formula  symmetry  system  functional  remark  result  measured
Ni1 Y2 Zn1  Fm3̄m, no. 225  copper on the nickel site (Cu_Ni), 1 of 8 replaced  hybrid DFT (HSE06)  -  density of states within about 0.4 eV of the Fermi level 0.545 states/eV per atom  -
Au2 Ba1 Si1  I4₁/amd, no. 141  (110) face, 5.6 Å thick film  DFT-PBEsol  -  surface energy 0.7 J/m²  -
Al1 Co1 Ni1 Ta1  F4̄3m, no. 216  (110) face, 8.3 Å thick film  DFT (LDA)  doubtful: it includes the strain energy of another functional's geometry  surface energy 2.3 J/m²  -
Bi1 La2 Te1  I4₁/amd, no. 141  -  DFT (LDA)  -  density of states within about 0.2 eV of the Fermi level 0.539 states/eV per atom  -
Al1 Cu1 Pd1 Rh1  F4̄3m, no. 216  neutral rhodium-on-palladium antisite defect (Rh_Pd), 32-atom cell, chemical potentials of the pure elements  PET-OMAD-S (machine-learned potential)  -  formation energy 0.3 eV  -
Al3 Co2 Pd1  P4/mmm, no. 123  (110) face, 7.9 Å thick film  HSE12s  doubtful: the cells may be in different spin or electronic states, so their differences needn't come from the stated change  work function 4.6 eV  -
alpha-SnS  -  molybdenum on the tin site (Mo_Sn), 1 of 16 replaced  PBEsol+DMFT  -  largest lasting moment of a d shell in the paramagnet 3.080 μB; largest instantaneous moment of a d shell 3.293 μB  -
Ti4Co7Ge3Si3  R3m  Ni substituting for Co (12-fold site), 1 in 14  hybrid DFT (HSE06)  doubtful: the cells may differ in a second way, such as a distortion that only some of them made, so their differences needn't come from the stated change  substitution energy -0.4 eV  -
Se5 Y6 Zn1  C2/m, no. 12  -  vdW-DF2  doubtful: it includes the strain energy of another functional's geometry  formation energy -1.5 eV per atom  -
As4 Hg2 Si1 Sn1  I4̄, no. 82  (100) face, 9.0 Å thick film  DFT (r2SCAN)  -  ionization potential 5.1 eV  -
Co2 Ni5 Pt2  C2/m, no. 12  (100) face, 10.2 Å thick film  HISS  -  net magnetic moment 1.1 μB per atom  -
Ag1 Al1 O2  Pna2₁, no. 33  cobalt on the aluminum site (Co_Al), 1 of 8 replaced  hybrid DFT (HSE06)  -  calculated widest gap near the Fermi level 2.219 eV; calculated gap between filled and empty levels 2.219 eV; net spin moment of the cell 4 μB; largest spin moment on one atom 3.041 μB  undoped Ag1 Al1 O2 (Pna21): band gap = 2.83 eV